Computed values

r2SCAN meta-GGA gives tetragonal barium lead titanium oxide BaPbTi2O6 [#123] (using the BaPbSn2O6 cell parameters) (remark: doubtful) a hole effective mass m_h* harmonically averaged over directions of 1.591 m0.
PBE0@PBE predicts that a sheet of AuBr (+1% biaxial strain in its plane) has an electron affinity χ of 2.53 eV.
r2SCAN meta-GGA gives a sheet of ZrTe2 a DOS near E_F (about ±0.2 eV) of 0.164 states/eV per atom.
vdW-DF-cx predicts that hexagonal Be-Zn compound Be5Zn [#191] has a cell volume per atom of 9.3 Å³ per atom.
GFN1-xTB (tight binding) gives hexagonal titanium monocarbide (TiC) [#194] (under biaxial strain of +2% in the (10-10) plane, other dimensions fixed) a strain-induced change in total energy of 11.81 meV/atom and an average in-plane normal stress (+ tensile, − compressive) of 7.785 GPa.
PET-OMat-S (machine-learned potential) gives TaNb5N6 [Pmm2] (+1% biaxial strain in the (100) plane, other dimensions held) a strain-induced change in total energy of 5.480 meV/atom and an average in-plane normal stress (+ tensile, − compressive) of 7.775 GPa.
DFT (PBEsol) predicts that Re3Mn3In2C2 [P-4m2] (remark: not the ground state) has a cell volume per atom of 13.0 Å³ per atom.
DFT (PBEsol) gives δ1-molybdenum mononitride a DOS near E_F (about ±0.2 eV) of 0.528 states/eV per atom and an average band velocity magnitude at E_F of 6.442 10⁵ m/s.
DFT (PBEsol) predicts that monoclinic cobalt nickel silicide CoNiSi4 [#12] (biaxially strained by +0.75% in the (001) plane) has a largest Si–ligand distance in the first coordination shell of 2.698 Å and a lattice strain perpendicular to the (001) planes of -0.741 %.
r2SCAN+D3(BJ) predicts that trigonal Pb6C5Ge [#157] has a DOS near E_F (about ±0.4 eV) of 0.057 states/eV per atom.
DFT (PBEsol) predicts that orthorhombic Pt-Au-Cu-Zn compound PtAuCu2Zn4 [#47] has a theoretical density of 11.94 g/cc, an average nearest-neighbour interatomic distance of 2.612 Å, a lattice parameter b of 5.518 Å, a length of lattice vector c of 5.549 Å and a ⟨d⟩ from the Pt site to its 12 NNs of 2.700 Å.
HSEsol gives rhombohedral lead zirconium oxide Pb4ZrO6 [#167] a calculated min. direct gap of 2.388 eV.
DFT (PBE) gives orthorhombic Pt-Fe-Ni compound Pt3Fe2Ni [#25] (remark: doubtful: it includes the strain energy of another functional's geometry) a formation energy of -0.17 eV/atom.
r2SCAN+rVV10 gives trigonal Rh-Ni compound RhNi2 [#164] a DOS near E_F (about ±0.2 eV) of 1.024 states/eV per atom, an average band velocity magnitude at E_F of 3.767 10⁵ m/s, a near-E_F spin polarization of -63.92 % and a max. atomic spin moment m_s of 0.868 Bohr magnetons.
DFT (PBE) predicts that monoclinic Sc2Ta2Al3GaSi4 [#5] (under biaxial strain of -3% in the (001) plane, other dimensions fixed) has an average nearest-neighbour interatomic distance of 2.616 Å, a min. Ga–1NN distance of 2.631 Å and a largest Ga–ligand distance in the first coordination shell of 3.349 Å.
DFT (PBEsol) predicts that monoclinic Cd4SSeTe2 [#6] (biaxially strained by -3% in the (001) plane) (remark: without LO-TO splitting) has a highest optical phonon frequency at Γ of 269 cm^-1.
PBE+D3 gives gallium(III) phosphide (GaP) (+2% uniaxial strain parallel to [110]) (remark: doubtful) a CBM effective mass of 0.33 m0. Experimentally, unstrained GaP (zincblende, F-43m) has an electron mass of 0.35 m_e (X minimum).
DFT (PBE) gives L10 NiCu (biaxially strained by -2.4% in the (001) plane) (remark: without LO-TO splitting) a highest optical phonon frequency at Γ of 274 cm^-1.
DFT (PBE) gives 33R-silicon carbide [#160] (+0.5% uniaxial strain parallel to [1-100]) a cell volume per atom of 10.5 Å³ per atom. Measurements on unstrained SiC (P3m1) find a volume of 10.33 Å³/atom (diffraction).
DFT (PBEsol) predicts that rhombohedral indium gallium arsenide In4Ga3As7 [#160] has a lowest zone-center optical phonon frequency (negative if imaginary) of 26.37 cm^-1.
DFT (PBEsol) predicts that 4H-gold ([0001] axis strained by +1.5%, remaining dimensions unchanged) has an average band velocity magnitude at E_F of 12.94 10⁵ m/s and a stress along the uniaxial loading direction (positive for tension) of 3.030 GPa.
PBE+U gives monoclinic lithium barium manganese fluoride LiBaMnF6 [#9] a lattice parameter a of 5.252 Å, a lattice parameter b of 9.497 Å, a length of lattice vector c of 11.17 Å and a conventional unit cell angle β of 91.40 °.
PBE+D3(BJ) gives monoclinic TaNbO2S2 [#8] (biaxially strained by +1.6% in the (100) plane) a largest Ta–ligand distance in the first coordination shell of 2.137 Å and a lattice strain perpendicular to the (100) planes of -0.764 %.
DFT (PBE) predicts that Ni [Fm-3m] (spins ferromagnetic) has a net spin moment of 0.63 μB/atom. In the lab, Ni (Fm-3m) shows a saturation moment per atom of 0.6 μB (bulk value).
PBE+D3(BJ) predicts that 2H-tungsten diselenide [#194] (biaxially strained by -2% in the (0001) plane) (remark: doubtful) has a hole effective mass m_h* harmonically averaged over directions of 0.960 m0. In the lab, WSe2 (1H monolayer, P63/mmc) shows a hole mass of 0.4 m_e (monolayer, doped, scanning SET compressibility).
GW (G₀W₀@LDA) predicts that InAlPSb [Pmm2] (-3% uniaxial strain along [001]) has a calculated bandgap of 0.63 eV.
PBE+U predicts that orthorhombic Mn2Sb2Al2O9 [#55] has a max. atomic spin moment m_s of 4.040 Bohr magnetons.
r2SCAN+rVV10 predicts that trigonal indium(III) oxide (In2O3) [#152] (biaxially strained by -1% in the (11-20) plane) has a CBM effective mass of 0.14 m0. Experimentally, unstrained In2O3 (Ia-3) has an electron mass of 0.3 m_e (density-of-states).
DFT (PBE) predicts that Ca3Co13B2 [P6/mmm] has a net spin moment of 0.93 μB/atom.
r2SCAN meta-GGA predicts that HfZr2TiO8 [P2/m] (+2% biaxial strain in the (001) plane) has a calculated min. direct gap of 2.752 eV.
vdW-DF-cx gives orthorhombic In2Ga2AsSb3 [#44] (under an applied pressure of 0.5 GPa) a DOS near E_F (about ±0.2 eV) of 0.493 states/eV per atom.
DFT (PBE) predicts that hexagonal Ni-Cu-Al compound Ni3CuAl2 [#187] has a theoretical density of 6.790 g/cc, an average nearest-neighbour interatomic distance of 2.400 Å, a lattice parameter a of 4.059 Å, a length of lattice vector c of 5.031 Å and a ⟨d⟩ from the Al site to its 11 NNs of 2.547 Å.